DFT results

According to HSE06, a (100)-oriented surface of Fr4RbBr5 (francium rubidium bromide) (space group #71) (10.2-Å-thick slab) has a calculated E_g (direct) of 4.573 eV.
According to HSE06, CdHfF6 (space group Fm-3m) has a calculated E_g (direct) of 8.349 eV.
At the HISS+SOC level, BaInAlTe4 (space group P4/nbm) shows a calculated E_g (direct) of 1.777 eV.
At the HISS+SOC level, the (010) surface of HgGeSe (space group P21/m) (5.9 Å film) shows a calculated E_g (direct) of 1.555 eV.
According to HSE06+D3(BJ), a 2D sheet of Bi2 S3 Sb2 Se3 (space group #26) (1 layer thick) has a calculated E_g (direct) of 1.585 eV and an orientationally averaged effective hole mass (harmonic average) of 0.997 mₑ.
According to HISS, Br2 I1 K1 (space group #166) has a calculated E_g (direct) of 3.614 eV.
At the HISS+SOC level, La3AuS6 (space group P-1) shows a calculated E_g (direct) of 2.259 eV.
According to HSE06, the (010) surface of CuZnGaSe3 (space group Cm) (7.9 Å film) has a calculated E_g (direct) of 2.317 eV.
At the r2SCAN+D3(BJ) level, the (010) surface of Cs2NaVO4 (space group P21/m) (6.1 Å film) shows a calculated E_g (direct) of 4.254 eV.
According to HSE06, a (100)-oriented surface of AgZnVO4 (silver zinc vanadium oxide) (space group #82) (5.1-Å-thick slab) has a calculated E_g (direct) of 3.999 eV.
At the HSE06 level, the (010) surface of Mg5SSe4 (space group Immm) (5.4 Å film) shows a calculated E_g (direct) of 3.348 eV.
According to LDA, the (100) Ge1 O6 Sc1 Ta1 surface (space group #102) (9.3-Å-thick slab) has a calculated E_g (direct) of 2.360 eV.
According to rVV10, a 2D sheet of Mo1 S1 Se1 (space group #59) (4-layer stack) has a calculated E_g (direct) of 1.247 eV.
According to HSE06, SrCaGe (strontium calcium germanide) (space group #189) has a calculated E_g (direct) of 0.267 eV.
At the HSE06 level, In2AlN3 (indium aluminum nitride) (space group #164) shows a calculated E_g (direct) of 2.303 eV.
Measurements on MgGeN2 (Pna21) find a band gap of 4.28 eV (film, optical transmittance). At the PBEsol level, a (110)-oriented surface of magnesium germanium nitride (MgGeN2) (space group #122) (8.3-Å-thick slab) shows a calculated E_g (direct) of 1.818 eV.